BaPbZrSnO6 in F-43m / DFT (PBE) / highest Γ-point phonon frequency of the simulation cell: 755.1 cm-1
ordered Zr0.5Ti0.5Si in P21/m / PET-MAD-S 1.6 (machine-learned potential) / bulk modulus K: 134 GPa
monoclinic WZnO4(010) surface, 11.4 Å thin film / WC (remark: doubtful: it includes the strain energy of another functional's geometry) / surface energy: 0.38 J m⁻²
α-quartz SiO2 in P3221, (0001) surface, 7.3 Å film / HSE06@PBE / VBM depth below vacuum: 9.86 eV [lab value: SiO2 (amorphous): ionisation energy = 9.4 eV]
MgCu5S6 in Cm / RPBE / density of states within about 0.4 eV of the Fermi energy: 0.760 states/eV per atom
ordered BaZr0.5Ti0.5O3 in Fm-3m, neutral Ba vacancy (V(Ba)), 40 atoms per supercell / DFT (PBE) (remark: doubtful: the moment doesn't fit the electron count, so bands are partly filled on this k-mesh) / total spin moment m_s of the cell: 0.665 μ_B / maximum atom-resolved spin moment: 0.029 μ_B
WTa(100) surface in Cmmm, 9.6 Å thin film / DFT-LDA / surface energy: 3.94 J m⁻²
WN in P63mc / DFT (PBEsol) / volume per atom: 11.5 A^3/atom [lab value: WN (P-6m2): volume = 10.23 Å³/atom (diffraction)]
ordered HgTe0.25Se0.75 in P-43m / PBE+D4 / highest Γ-point phonon frequency of the simulation cell: 163.2 cm-1 / energy of mixing ΔE_mix (reference states: HgTe and HgSe, both in space group F-43m): 7.339 meV atom⁻¹
ordered Hf0.5Zr0.5N in P-3m1, vanadium substitutional on Hf, substituted fraction x = 1/8 / PET-MAD-S 1.6 (machine-learned potential) / substitution energy: 1.82 eV
rutile-type RuO2, Al substitutional on Ru (Al(Ru)), substituted fraction x = 1/8 / DFT (PBE) / density of states within about 0.4 eV of the Fermi energy: 0.683 states/eV per atom
1T'-TaTe2, 2D sheet, 2-layer stack / r2SCAN+D3(BJ) (remark: doubtful) / density of states within about 0.2 eV of the Fermi energy: 0.312 states/eV per atom
Si2N2O(010) surface in Cmc21, 8.3 Å thin film / r2SCAN meta-GGA / calculated smallest direct gap: 3.652 eV
NiPtSi2(110) surface in P4mm, 6.9 Å thin film / WC / density of states within about 0.2 eV of the Fermi energy: 0.272 states/eV per atom
Ni2Fe3, (0001)-cut slab, ~8 Å thick ({111} of the parent cubic lattice), outermost Fe replaced by Ru / DFT (PBE) / work function: 3.98 eV
PdNiSn2 in Pmn21, (100) surface, 5.8 Å film / DFT (PBEsol) / density of states within about 0.2 eV of the Fermi energy: 0.574 states/eV per atom